Computed values

- MgY2Rh2 in Immm, external pressure of 1.5 GPa: PBEsol (remark: without LO-TO splitting) highest-frequency Γ mode without LO–TO splitting 331 1/cm
- FeRh4Ge3 in P4/mmm, in the FeCo4Ge3 lattice: PBEsol (remark: without LO-TO splitting) highest-frequency Γ mode without LO–TO splitting 303 1/cm
- W2SeS2Te in Cm, uniaxial strain ∥ [001]: +0.5%: rVV10 (remark: without LO-TO splitting) highest-frequency Γ mode without LO–TO splitting 390 1/cm
- SrCaCd2 in Amm2: PBEsol (remark: without LO-TO splitting) highest-frequency Γ mode without LO–TO splitting 146 1/cm
- beta-As2Te3 in R-3m, uniaxial strain ∥ [0001]: -4.5%: CHGNet 0.3.0+D3(BJ) (machine-learned potential) (remark: without LO-TO splitting) highest-frequency Γ mode without LO–TO splitting 186 1/cm [measured: unstrained As2Te3 (R-3m): highest zone-centre phonon 198.3 cm⁻¹ (powder, 295 K, Raman scattering)]
- NbCuNi6 in Cmmm, under biaxial strain of -3% in the (001) plane: PET-OMAD-S (machine-learned potential) (remark: without LO-TO splitting) highest-frequency Γ mode without LO–TO splitting 310 1/cm
- TiGaB in P-6m2, +1% biaxial strain in the (0001) plane: LDA (remark: without LO-TO splitting) highest-frequency Γ mode without LO–TO splitting 623 1/cm
- Al2BP2As in I-4m2: PET-OMat-S (machine-learned potential) (remark: without LO-TO splitting) highest-frequency Γ mode without LO–TO splitting 627 1/cm